DFT results

Measurements on Sr2BN2I (P21/m) find a volume of 23.97 Å³/atom (diffraction). Calculations on Sr<sub>2</sub>BN<sub>2</sub>I [No. 166] with PET-OMat-S (machine-learned potential) yield a volume per atom of 23.9 Å³/atom.
With PBEsol, we obtain for Ba<sub>4</sub>GeP [No. 123] (+3.6% shear strain between [110] and [001]) a D(E) averaged from about 0.2 eV below to about 0.2 eV above E<sub>F</sub> of 0.739 states/eV per atom, a strain energy E<sub>s</sub> of 0.851 meV per atom and a shear component of the stress tensor of 0.206 GPa.
Calculations on L10 IrMn [P4/mmm] with PBEsol+DMFT yield a largest local d moment surviving at long times in the paramagnet of 3.051 μ_B and a maximum short-time (τ = 0) d-shell moment of 3.348 μ_B.
With WC, we obtain for Pt2CuAl [Pmmm] a D(E) averaged from about 0.2 eV below to about 0.2 eV above E<sub>F</sub> of 0.235 states/eV per atom and an average band velocity magnitude at E<sub>F</sub> of 8.459 10⁵ m/s.